1. Ga2Al2P3Sb (Pm): MACE-MPA-0 (machine-learned potential) compression modulus 78 GPa
2. IPZn2 (P3m1, No. 156): LDA compression modulus 43 GPa
3. simple cubic bismuth: PBE compression modulus 46 GPa; vs experiment: Bi (R-3m): bulk modulus 31.5 GPa (298 K, isothermal)
4. ordered PbS0.5Se0.5 (R-3m, No. 166): PET-OMat-S (machine-learned potential) compression modulus 48 GPa
5. β-Sn3N4 (P63/m): PET-MAD-S 1.6 (machine-learned potential) compression modulus 116 GPa; vs experiment: Sn3N4 (γ, spinel, Fd-3m): bulk modulus 149 GPa (equation of state)
6. AuCdMg2 (Fm-3m, No. 225): PBEsol compression modulus 73 GPa
7. rock-salt SnSe (Fm-3m): PW91 compression modulus 49 GPa; vs experiment: SnSe (alpha-SnSe, GeS type, orthorhombic Pnma): bulk modulus 31.1 GPa (synchrotron powder XRD in DAC)
8. Cs4AgF5 (C2/m): SevenNet-l3i5 (machine-learned potential) compression modulus 6 GPa